Calculated properties

Crystal; Space group; Case; Functional; Theoretical band gap Eg [eV]; observed
tetragonal LaAgTiO4; P4/nmm, #129; -; HSE06 hybrid DFT; 3.00; -
tetragonal Ta5Mn4Ir; P4/mmm, #123; uniaxial strain ∥ [110]: -1.2%; HSE06 hybrid DFT; 0.00; -
triclinic GaAlSTeSe; P1, #1; -; M06; 3.64; -
tetragonal Ba6SiGeO2; I-42m, #121; uniaxial strain ∥ [110]: -1.5%; HSE12s; 0.19; -
tetragonal SnGeSi2N4; I-4, #82; -; DFT (PBEsol); 0.00; -
orthorhombic Li2HgSiS2Se2; Fmm2, #42; -; DFT (PBEsol); 1.26; -
tetragonal Sr2CdPBi; P4/mmm, #123; -; HSE06 hybrid DFT; 0.00; -
hexagonal La3RhCd3Sn2; P-62m, #189; -; r2SCAN meta-GGA; 0.00; -
monoclinic Al2Hf2O7; C2/m, #12; -; r2SCAN50; 8.60; -
InAlSe2; I-42d; -; HSE06 hybrid DFT; 2.03; -
chalcopyrite silver aluminum sulfide; -; under 3 GPa; HSE06 hybrid DFT; 3.31; AgAlS2 (I-42d) at ambient pressure: band gap 3.19 eV (single crystal, 300 K, thermoreflectance)
Ca2CoBiO6; C2/m; -; DFT (PBEsol); 0.16; -
tetragonal Cs2RuCl5Br; I4mm, #107; -; r2SCAN meta-GGA; 0.00; -
orthorhombic BeCdZnSe3; Imm2, #44; uniaxial strain ∥ [010]: -2.4%; HSE06 hybrid DFT; 2.32; -
β-zirconium monosilicide; Cmcm, #63; +2.25% strain along [100], no Poisson relaxation; SCAN; 0.00; unstrained ZrSi (phase not stated): band gap 0 eV (metallic, no gap)
Ga4AlN2As3; R3m; +1% uniaxial strain along [1-100]; r2SCAN meta-GGA; 0.00; -